Experimentally, unstrained Ba2ZnSb2 (Ibam) has a volume of 35.37 Å³/atom (200 K, diffraction).
Q: What does GGA-PBEsol give for Ba₂ZnSb₂ [Ibam, #72] (biaxially strained by -0.5% in the (001) plane)?
A: The volume is 34.3 Å³ per atom.

In the lab, unstrained SiO2 (P3221) shows a volume of 13.03 Å³/atom (diffraction).
Task: estimate the GGA-PBEsol result for silicon(IV) oxide [Pccn, #56] (biaxially strained by +3% in the (100) plane).
Answer: volume 14.4 Å³ per atom

Q: What does GFN1-xTB (tight binding) give for GeSi₅ [P3m1, #156]?
A: The volume is 22.3 Å³ per atom.

Experimentally, ZnS (F-43m) has a volume of 19.09 Å³/atom (diffraction).
Task: estimate the GGA-PBE result for zinc-blende ZnS.
Answer: volume 20.2 Å³ per atom